Calculated properties

HgSnCl6 (R-3) was studied in SevenNet-l3i5 (machine-learned potential), where its cell volume per atom equals 26.5 Å³ per atom.
Within AM05, hexagonal InAgZn (P-6m2) is found to have a density of states N(E) averaged over approximately EF ± 0.2 eV of 0.271 states/eV per atom and an average band velocity magnitude at EF of 11.70 10⁵ m/s.
Within SevenNet-0 (machine-learned potential), Na3HF2 (Immm) is found to have a cell volume per atom of 13.3 Å³ per atom.
monoclinic Ac4AsPH4Br2 (C2/m) was studied in HSE06 (remark: doubtful: it includes the strain energy of another functional's geometry), where its energy of mixing ΔE_mix (reference states: Ac2PH2Br and Ac2AsH2Br, both in space group P-3m1) equals 1.372 meV atom⁻¹.
tetragonal Rh10NiPt (I4/mmm) was studied in r2SCAN, where its heat of formation equals 0.00 eV atom⁻¹.
Within PBEsol+DMFT, Rb2MnF4 (I4/mmm) is found to have a maximum long-time d-shell magnetic moment in the paramagnetic phase of 4.913 μB and a highest instantaneous on-site magnetic moment of the d electrons of 4.921 μB.
Within rev-vdW-DF2, PtCoNi2Si2 (P4mm) is found to have a density of states N(E) averaged over approximately EF ± 0.2 eV of 0.587 states/eV per atom.
Within r2SCAN, orthorhombic ScGe2 (Cmcm) (biaxial ε∥ = +2%, (001) plane) is found to have a theoretical energy band gap of 0.00 eV. In the lab, unstrained ScGe2 (Cmcm) shows a band gap of 0 eV (a metal, no gap).
monoclinic Hg2Ag3 (C2/m) was studied in SOGGA, where its cell volume per atom equals 18.0 Å³ per atom.
orthorhombic NiSi (Pmmn) (using the NiAl cell parameters) was studied in PBEsol, where its lowest q = 0 optical phonon frequency ν_opt (minus sign if imaginary) equals 133.9 1/cm, its EPC constant λ equals 0.178 and its average distance an electron travels between collisions at room temperature equals 14.28 nm.
cubic CoPdAs (F-43m) was studied in HSE06 (remark: doubtful: a missing or small moment may come from starting with too little spin, or none), where its lowest q = 0 optical phonon frequency ν_opt (minus sign if imaginary) equals 211.2 1/cm.
rhombohedral MgHgS2 (R3m) was studied in PET-OMAD-S (machine-learned potential), where its Hill shear modulus equals 15.28 GPa, its E_Hill equals 42.08 GPa, its ΔE (vs. P-4m2 phase) equals 1.09 meV atom⁻¹, its Poisson's ratio (Hill) equals 0.377, its vL (polycrystal) equals 3.920 km/s and its isotropic aggregate VS equals 1.743 km/s.
Ba2SeH2 (I4/mmm) was studied in WC, where its theoretical energy band gap equals 1.94 eV.
Within r2SCAN, monoclinic ZnIn2SeS3 (Cm) is found to have a harmonic mean of the directional hole effective masses of 0.459 m0.
Within r2SCAN, RbLiHfF6 (P312) is found to have a calculated density of 4.161 g/cm³, a mean distance to the closest neighbouring atom of 2.099 Å, a unit-cell parameter a of 5.393 Å, a c-axis length of 6.097 Å and an average of the 6 shortest interatomic distances from the Hf site of 2.003 Å.
VIr3 (Pm-3m) was studied in PBEsol, where its cell volume per atom equals 13.7 Å³ per atom. Experimentally, it has a volume of 13.85 Å³/atom (diffraction).
Within r2SCAN, orthorhombic Pd3Cu2Ge (Cmmm) is found to have a lowest q = 0 optical phonon frequency ν_opt (minus sign if imaginary) of 85.53 1/cm.
Within r²SCAN+D3(BJ), tetragonal Ba3SiS5 (I4/mcm) is found to have a lowest q = 0 optical phonon frequency ν_opt (minus sign if imaginary) of 48.26 1/cm, an orientationally averaged electronic relative permittivity εr,∞ of 4.848, an isotropically averaged refractive index n(λ → ∞) of 2.202 and a linear birefringence (e-ray index minus o-ray index) of 0.015.
Within HSE06, monoclinic Ti2Cu3 (C2/m) is found to have a heat of formation of -0.01 eV atom⁻¹. Experiment gives Ti2Cu3 (P4/nmm) a formation enthalpy of -46.8 kJ/mol (calorimetry).
orthorhombic Mg2OS (Pmmn) (+1.6% (001) biaxial strain, out-of-plane dimension fixed) was studied in PBEsol, where its energy relative to the unstrained structure equals 4.496 meV atom⁻¹ and its mean biaxial stress (tension positive) equals 3.542 GPa.
Within r2SCAN, La6Zn4AlSn (I4/mmm) is found to have a cell volume per atom of 27.4 Å³ per atom.
Within r2SCAN, tetragonal YRu2GeSi (I4mm) is found to have a resistivity ρ at 300 K of 17.8 μΩ cm.
Within r2SCAN, rock-salt ZrN (Fm-3m) (uniaxial [111] strain of +1.5%) is found to have a unit-cell parameter a of 4.596 Å, a calculated density of 7.200 g/cm³, a mean distance to the closest neighbouring atom of 2.298 Å, a shortest Zr–neighbor distance in the first coordination shell of 2.298 Å, a first-shell Zr bond distance (max.) of 2.298 Å and an average Poisson strain of -0.423 %. Experiment gives unstrained ZrN (fcc, Fm-3m) a = 4.577 Å and a density of 7.32 g/cm³.
tetragonal ThNBr (P4/nmm) was studied in PBEsol (remark: doubtful: it relaxed to a cell whose proportions differ from the given one's by over 8%), where its ε(0) equals 21.1.
rhombohedral Mg2NH (R-3m) was studied in HSE12, where its theoretical energy band gap equals 3.56 eV.
CsRbK2I4 (P2/m) was studied in r2SCAN, where its heat of formation equals -1.84 eV atom⁻¹.
tetragonal Na2LiTaS4 (P-42m) (uniaxial [100] strain of +1%) was studied in LDA, where its energy relative to the unstrained structure equals 0.162 meV atom⁻¹ and its σ (uniaxial, tension positive) equals 0.272 GPa.
tetragonal CaPdRhGe2 (I-4m2) was studied in PBEsol, where its heat of formation equals -0.76 eV atom⁻¹.
Within LDA, rock-salt TiC (Fm-3m) (uniaxial [110] strain of +1.5%, laterally clamped) is found to have a lowest q = 0 optical phonon frequency ν_opt (minus sign if imaginary) of 523.9 1/cm.
Within vdW-DF2, tetragonal CoMn8 (I4/mmm) (remark: not the ground state; doubtful) is found to have a heat of formation of 0.04 eV atom⁻¹.
Within LDA, Ag2In2SSe3 (C2) is found to have a cell volume per atom of 25.7 Å³ per atom.
tetragonal Sr3PtO4 (I4/mmm) was studied in PBEsol (remark: without LO-TO splitting), where its highest Γ-point phonon frequency equals 685 1/cm.